GaAl₆Sb₃As₄ (C2/m, No. 12) by GGA-PBEsol → volume 20 Å³ per atom
HfV3Ru4 (P4/mmm) by GGA-PBEsol → volume 14 Å³ per atom
YPt₂Sn (Fm3̄m, No. 225) by vdW-DF2 → volume 22 Å³ per atom
MgTiAgIn (P4mm) by HSEsol → volume 18 Å³ per atom
Ti₃C₂Sn MAX phase by r²SCAN → volume 13 Å³ per atom
CsNaLiTaS₄ (I4̄, No. 82), at 3 GPa by AM05 → volume 25 Å³ per atom
ordered Si₀.₅Ge₀.₁₂₅Sn₀.₃₇₅ (Pmm2, No. 25), at 0.5 GPa by r²SCAN → volume 25 Å³ per atom
cuprite Cu₂O by PET-OMat-S+D3(BJ) (machine-learned potential) → volume 13 Å³ per atom; vs observed: volume 12.97 Å³/atom (diffraction)
LiYPdSn (F4̄3m, No. 216) by r²SCAN → volume 19 Å³ per atom
rhombohedral YOF by SevenNet-0 (machine-learned potential) → volume 14 Å³ per atom; vs observed: volume 13.10 Å³/atom (diffraction)
Na2ThAs2 (P-3m1) by r²SCAN → volume 26 Å³ per atom
fcc Ir, uniaxial strain ∥ [111]: -0.75% by GGA-PBEsol → volume 14 Å³ per atom; vs observed: unstrained Ir (Fm-3m): volume 14.15 Å³/atom (diffraction)
RbIF (I4/mmm, No. 139) by PET-MAD-S 1.6 (machine-learned potential) → volume 30 Å³ per atom
Sc₂InGaN₄ (R3̄m, No. 166) by r²SCAN → volume 11 Å³ per atom
Ni₆AlSi (P4/mmm, No. 123) by optB88-vdW → volume 11 Å³ per atom
In₂Ga₂AlP₅ (I4̄m2, No. 119) by rev-vdW-DF2 → volume 23 Å³ per atom